a (110)-oriented cubic YCu surface in Pm-3m (7.3 Å slab) was studied in PET-OMat-S (machine-learned potential), where its surface formation energy equals 0.96 J/m^2. A 2D slab of monoclinic TiMoS4 in Cm (1L nanosheet) was studied in PBE+D3(BJ), where its E_form equals -0.98 eV/atom. Within PBEsol, a neutral missing Cs atom (VCs) in tetragonal CsAuCl3 perovskite (30-atom simulation cell, with respect to the elemental phases) is found to have a formation energy E_f of 4.68 eV. Mg-site Al (AlMg) in cubic MgCuSn in F-43m (on 1 of 8 sublattice sites) was studied in LAK (remark: doubtful: it includes the strain energy of another functional's geometry), where its energy of substitution equals 0.36 eV. Within PBEsol, a (110)-oriented B2 IrAl surface in Pm-3m (4.2 Å slab) is found to have an electron work function of 5.07 eV. A 2D slab of rhombohedral gallium(II) sulfide in R-3m (1L nanosheet) was studied in PBE+D3(BJ), where its conduction band minimum below the vacuum level equals 3.72 eV. Within PET-OMAD-S+D3(BJ) (machine-learned potential), a (010)-oriented orthorhombic Rb2Pd3Se4 surface in Fddd (11.1 Å slab) is found to have a surface formation energy of 1.06 J/m^2. Ti3Ni3GeSi2 in P-6 was studied in MACE-MPA-0 (machine-learned potential), where its E_form equals -0.75 eV/atom. Within WC, a neutral missing Zn atom (VZn) (site 6 of 7) in monoclinic zinc sulfide in Cm (42 atoms per supercell) (remark: doubtful: the moment doesn't fit the electron count, so bands are partly filled on this k-mesh) is found to have a total magnetization of the cell of 0.544 μ_B and a largest on-site spin moment of 0.104 μ_B. In-site Cd (CdIn) (site 2 of 2) in rhombohedral ordered InGa0.5Al0.5O3 in R3 (on 1 of 8 sublattice sites) was studied in PBEsol (remark: doubtful), where its total magnetization of the cell equals 1 μ_B. a (10-10)-oriented rhombohedral PtFe surface in R-3m (6.3 Å slab) was studied in PBE, where its D(E) averaged from about 0.2 eV below to about 0.2 eV above E_F equals 0.975 states/eV per atom, its spin polarization near the Fermi level equals -59.88 % and its largest on-site spin moment equals 3.148 μ_B. Within SevenNet-l3i5 (machine-learned potential), monoclinic BaCa5 in C2/m is found to have a shear modulus (VRH average) of 6.42 GPa, a Young's modulus E in the Hill approximation of 16.73 GPa, a ν_VRH of 0.304, a longitudinal acoustic velocity (polycrystalline average) of 3.322 km/s, a speed of sound (shear waves, polycrystal) of 1.764 km/s and a Debye temperature from elastic constants of 164.6 K. A 2D slab of rhombohedral GeBiSbTe4 in R3m (2 ML) was studied in PBE (remark: doubtful), where its ionization potential (IP) equals 5.07 eV. Within MACE-MPA-0+D3(BJ) (machine-learned potential), a sheet of monoclinic InSe in C2/m (4 layers) is found to have a cleavage energy E_cl of 0.51 J/m^2. Within PET-MAD-S 1.6 (machine-learned potential), MgGeCSe in Pmm2 is found to have a mean atomic volume of 18.1 Å³ per atom. Within PBEsol, tetragonal CoNiCu in I4mm (remark: doubtful: it includes the strain energy of another functional's geometry) is found to have an E_form of 0.09 eV/atom. The (010) surface of TiPdSi2 in Pmc21 (14.3 Å film) was studied in PBEsol, where its surface formation energy equals 1.57 J/m^2. Within PBE, HgZnSTe in Cm is found to have a lattice constant a of 7.365 Å, a cell parameter along the b axis of 4.264 Å, a lattice parameter c of 14.50 Å, a D_calc of 6.299 g/cm3, a nearest-neighbor distance averaged over all atoms of 2.569 Å and a mean bond length at the S site for 4-fold coordination of 2.515 Å. tetragonal LaBi2O4Cl in P4/mmm was studied in r2SCAN, where its lattice constant a equals 3.953 Å and its lattice parameter c equals 9.157 Å. In experiments on LaBi2O4Cl (P4/mmm), a = 3.955, c = 9.127 Å (X-ray and neutron powder diffraction). A neutral missing S atom (VS) (next to 3 W) in hexagonal TaWS4 in P-6m2 (24-atom simulation cell, with respect to the elemental phases) was studied in SevenNet-0 (machine-learned potential) (remark: doubtful: it includes the strain energy of another functional's geometry), where its formation energy E_f equals 3.00 eV. A neutral Si vacancy (site 2 of 3) in ZrTi3Si3Ge in Pm (32-atom cell) was studied in PBE, where its average displacement of first-nearest-neighbor atoms away from the defect site equals -0.017 Å and its maximum atomic displacement in the host lattice equals 0.142 Å. N-site O (ON) (site 2 of 4) in monoclinic GeSi2N4 in P21/m (on 1 of 16 sublattice sites) was studied in LDA, where its energy of substitution equals 0.61 eV. Zn-site Cd (CdZn) in monoclinic Hg2ZnTe3 in Cm (on 1 of 5 sublattice sites) was studied in revPBE+D3, where its energy of substitution equals -0.06 eV. Within mBJ, monoclinic ordered In0.6Ga0.4N in Cm is found to have a calculated largest energy gap near the Fermi level of 1.225 eV and a calculated occupied-unoccupied gap of 1.225 eV. Li2PtSb in F-43m was studied in RPBE, where its D(E) averaged from about 0.4 eV below to about 0.4 eV above E_F equals 0.299 states/eV per atom. hexagonal manganese telluride in P63/mmc was studied in LDA (remark: not the ground state), where its net magnetic moment μ equals 1.67 Bohr magnetons per atom. A neutral Mo self-interstitial (Mo_i) in hexagonal MoSeTe in P-6m2 (24 atoms per supercell) was studied in rVV10, where its maximum atomic displacement in the host lattice equals 1.130 Å. A neutral missing Nb atom (VNb) in monoclinic HfTaNbN3 in P21/m (24 atoms per supercell) was studied in PBEsol, where its average displacement of first-nearest-neighbor atoms away from the defect site equals 0.002 Å and its maximum atomic displacement in the host lattice equals 0.214 Å. A neutral missing Zn atom (VZn) in trigonal MgCdZnO3 in P3m1 (24-atom simulation cell, with respect to the elemental phases) was studied in MACE-MPA-0+D3(BJ) (machine-learned potential), where its formation energy E_f equals 4.40 eV. Within PBE, LiZrTa in P63/mmc is found to have a D(E) averaged from about 0.2 eV below to about 0.2 eV above E_F of 1.487 states/eV per atom. Within r²SCAN+D3(BJ), a neutral Te vacancy (next to 1 Cd and 3 Zn) in CdZnTe2 in R3m (28-atom cell, from the pure elements) (remark: doubtful: it includes the strain energy of another functional's geometry) is found to have a formation energy E_f of 3.14 eV. Within PBE, orthorhombic ordered HfSn0.5Si0.25Ge0.25O4 in Pmmm is found to have a mean atomic volume of 11.7 Å³ per atom.